Calculated properties

When CrNbSe4 (P-6m2) is calculated with rev-vdW-DF2 (remark: doubtful), the atomic volume is 20 Å³ per atom.
When hexagonal WTaTe4 (P-6m2, No. 187) is calculated with optB88-vdW, the atomic volume is 27 Å³ per atom.
When orthorhombic NbTa2P3 (Pmc21, No. 26) is calculated with DFT (PBE), the density of states within about 0.4 eV of the Fermi energy is 0.466 states/eV per atom.
We ran DFT (PBE) on Pd6GeSi2 (P-6) (-0.75% uniaxial strain along [0001]) and found that its atomic volume is 15 Å³ per atom.
We ran HSE06 hybrid DFT on tetragonal Cd2SSe (P-4m2, No. 115) and found that its theoretical direct band gap is 1.829 eV.
We ran PET-OMAD-S (machine-learned potential) on orthorhombic In2Ag2Au (Aea2, No. 41) and found that its atomic volume is 21 Å³ per atom.
We ran r2SCAN meta-GGA on hexagonal Mo2WN3 (P63/mmc, No. 194) (remark: doubtful: it includes the strain energy of another functional's geometry) and found that its total energy with respect to the P-3m1-ordered phase is -0.239 meV atom⁻¹.
When tetragonal Zr2CN (P4/mmm, No. 123) is calculated with PET-OMat-S (machine-learned potential), the atomic volume is 13 Å³ per atom.
When monoclinic PtTiS4 (P2/m, No. 10) is calculated with PBE+D3(BJ), the bulk modulus B is 45 GPa.
When tetragonal TiZrCaSrO6 (P-42c, No. 112) (+1% uniaxial strain along [001]) is calculated with r²SCAN+D3(BJ)-ATM, the atomic volume is 13 Å³ per atom.
We ran DFT (PBEsol) on monoclinic TiWMoHfO8 (Pm, No. 6) and found that its net magnetic moment μ is 0.1 μ_B/atom.
When h-BN (P63/mmc) (-4.5% biaxial strain in the (0001) plane) is calculated with r²SCAN+rVV10, the atomic volume is 8 Å³ per atom. Experimentally, unstrained BN (P63/mmc) has a volume of 9.04 Å³/atom (diffraction).